Calculated properties

Calculations on orthorhombic PbSi$_5$C$_6$ in Pmm2, No. 25 with PBEsol yield a formation energy of 0.1 eV per atom.

Calculations on HfTa2Ru3 in P4/mmm with HSE06 (remark: doubtful: it includes the strain energy of another functional's geometry) yield a formation energy of -0.6 eV per atom.

Calculations on tetragonal VRh$_2$Ir in P4/mmm, No. 123 with r2SCAN yield a formation energy of -0.5 eV per atom.

Calculations on orthorhombic Be$_4$CdSSe$_4$ in Imm2, No. 44 with r2SCAN yield a formation energy of -0.9 eV per atom.

With PBEsol+D3(BJ), we obtain for wurtzite-kesterite silver zinc tin sulfide a formation energy of -0.5 eV per atom.

Calculations on RbCd2BO3Br2 in R32 with LDA yield a formation energy of -1.7 eV per atom.

With PBEsol, we obtain for tetragonal Rb$_2$NaZrOF$_5$ in I4mm, No. 107 a formation energy of -3.1 eV per atom.

With HSE06, we obtain for monoclinic YAgTe$_2$ in P2/m, No. 10 (remark: doubtful: it includes the strain energy of another functional's geometry) a formation energy of -1.1 eV per atom.

With r2SCAN, we obtain for CsCl-type RhGa a formation energy of -0.7 eV per atom. Experimentally, it has a formation enthalpy of -146.4 kJ/mol, or -0.7587 eV/atom (powder, high-temperature direct synthesis calorimetry).

With r2SCAN, we obtain for NbTiCN in P2/m a formation energy of -1.2 eV per atom.

Calculations on hexagonal Sr$_2$NiCuSb$_2$ in P-6m2, No. 187 with HSE06 yield a formation energy of -0.8 eV per atom.

Calculations on rhombohedral Sc$_5$C in R-3m, No. 166 with r2SCAN yield a formation energy of -0.3 eV per atom.

Calculations on cubic Ca$_3$CdO$_4$ in Pm-3m, No. 221 with MACE-MPA-0 (machine-learned potential) yield a formation energy of -2.6 eV per atom.

Calculations on monoclinic PtTeBr$_2$ in P2$_1$/m, No. 11 with rev-vdW-DF2 yield a formation energy of -0.5 eV per atom.

With LDA, we obtain for hexagonal Zr$_2$PtPdAl$_2$ in P-6m2, No. 187 (remark: doubtful: it includes the strain energy of another functional's geometry) a formation energy of -0.9 eV per atom.

Calculations on Pd3Ag2AuO6 in P2/m with r2SCAN yield a formation energy of -0.4 eV per atom.